Simulation summary

DFT (PBEsol) run on Pr2AuO4 (space group I4/mmm) finished: magnetic moment = 0.54 Bohr magnetons per atom
DFT (PBE) run on Heusler MnCo2Si (space group Fm-3m) finished: magnetic moment = 1.25 Bohr magnetons per atom; vs experiment: saturation moment per atom = 1.27 μB (ground state)
DFT (PBEsol) run on Fe4Co3Pt (space group Cmmm), +2% uniaxial strain along [010] finished: magnetic moment = 2.05 Bohr magnetons per atom
optB86b-vdW run on FePtPdNi (space group Pmmm, no. 47), [001] axis strained uniaxially by -1% finished: magnetic moment = 1.16 Bohr magnetons per atom
DFT (PBE) run on perovskite YCrO3, +2% (100) biaxial strain, out-of-plane dimension fixed (remark: not the ground state) finished: magnetic moment = 0.60 Bohr magnetons per atom
vdW-DF-cx run on MnFeCo2Ni4 (space group Pmm2, no. 25) finished: magnetic moment = 1.34 Bohr magnetons per atom
DFT (PBEsol) run on RhCoPtAl3 (space group P4mm) finished: magnetic moment = 0.10 Bohr magnetons per atom
WC run on L10 NiFe (space group P4/mmm, no. 123) finished: magnetic moment = 1.63 Bohr magnetons per atom; vs experiment: Fe0.5Ni0.5 (alloy, Fm-3m): saturation moment per atom = 1.69 μB (experimental value quoted from Swartzendruber et al.)
r2SCAN meta-GGA run on CoVF5 (space group C2/c) finished: magnetic moment = 0.14 Bohr magnetons per atom
optB86b-vdW run on Sr2ZrVS6 (space group P-3m1, no. 164) finished: magnetic moment = 0.05 Bohr magnetons per atom
rSCAN run on Ba2Sc2MnO6 (space group I4/mmm, no. 139) finished: magnetic moment = 0.38 Bohr magnetons per atom
DFT (PBEsol) run on Mn3PtO (space group P-4m2, no. 115), [110] axis strained uniaxially by +1.6% (remark: doubtful: the cells may differ in a second way, such as a distortion that only some of them made, so their differences needn't come from the stated change) finished: magnetic moment = 0.05 Bohr magnetons per atom
DFT (PBE) run on GaCrP (space group P-62m, no. 189) finished: magnetic moment = 0.29 Bohr magnetons per atom
DFT (PBEsol) run on CoPdNi2 (space group R3m, no. 160) finished: magnetic moment = 0.81 Bohr magnetons per atom
WC run on ZnMn4O8 (space group R-3m, no. 166) finished: magnetic moment = 0.88 Bohr magnetons per atom
PBE+U run on Cs2VMo3O12 (space group C2, no. 5) finished: magnetic moment = 0.06 Bohr magnetons per atom
DFT (PBE) run on NbV3Ni2B (space group Fd-3m, no. 227) finished: magnetic moment = 0.28 Bohr magnetons per atom
r2SCAN meta-GGA run on PbCrO3 (space group Pm-3m, no. 221), at the lattice parameters of PbVO3 finished: magnetic moment = 0.40 Bohr magnetons per atom
DFT (PBE) run on Mn3NiN (space group P4/mmm), +1% uniaxial strain along [110], other dimensions held finished: magnetic moment = 0.94 Bohr magnetons per atom
DFT (PBE) run on tetragonal MoO2, P = 5 GPa, relaxed from Pnnm finished: magnetic moment = 0.66 Bohr magnetons per atom
DFT (PBEsol) run on FeCo2NiB2 (space group Fmm2, no. 42), biaxial ε∥ = -2%, (100) plane finished: magnetic moment = 0.63 Bohr magnetons per atom
DFT (PBEsol) run on Nd2CuO4 (space group I4/mmm, no. 139) finished: magnetic moment = 0.81 Bohr magnetons per atom
DFT (PBE) run on CoAu2Cu3 (space group P2/m, no. 10), +1% (001) biaxial strain, out-of-plane dimension fixed finished: magnetic moment = 0.27 Bohr magnetons per atom
DFT (PBEsol) run on MnFePtCo (space group P4mm, no. 99), -4.5% [001] uniaxial strain, lateral dimensions fixed finished: magnetic moment = 2.12 Bohr magnetons per atom